First-principles data

[TASK] α-lead(II) oxide: theoretical smallest direct gap = 3.513 eV; vs experiment: smallest direct gap 2.84 eV (300 K, optical absorption)
[mBJ] tetragonal GeSe₂ (germanium diselenide) in I4̄2d, no. 122, at p = 6 GPa: theoretical smallest direct gap = 2.062 eV; vs experiment: GeSe2 (P21/c) at ambient pressure: band gap 2.5 eV (crystalline)